Simulation summary

Formula	Symmetry	System	Theory	Theoretical band gap [eV]	observed
Pb4CdS3Se2	R3m	(11-20) slab, film thickness 4.2 Å	DFT (r2SCAN)	2.1	-
CaMgCo3O8	Cm	-	hybrid DFT (HSE06)	1.1	-
Y2CI2	R-3m	-	DFT (LDA)	0.4	-
Li4CuNCl2	Immm	(100) surface, 3.6 Å film	HSEsol	3.0	-
ordered CdAs0.75P1.25	P1	-	DFT-PBEsol	1.2	-
barium calcium tungsten oxide	C2/m	-	hybrid DFT (HSE06)	4.3	Ba2CaWO6 (I4/m): band gap = 3.6 eV (powder, diffuse reflectance)
Ge2Si7C	R3m	-	SCAN+rVV10	0.0	-
Y3PdAg2	P4/mmm	(110) slab, film thickness 7.5 Å	optB86b-vdW	0.0	-
CoO8Cl2	R-3	sheet, 1 layer	rVV10	0.9	-
Zr2N	I41/amd	-	hybrid DFT (HSE06)	0.0	-
Cu3AgMo2Te8	F222	-	hybrid DFT (HSE06)	0.6	-
NbS2	P-6m2	sheet, 1 layer	DFT (LDA)	0.0	bulk NbS2 (2H, P63/mmc): band gap = 0 eV (a metal, no gap)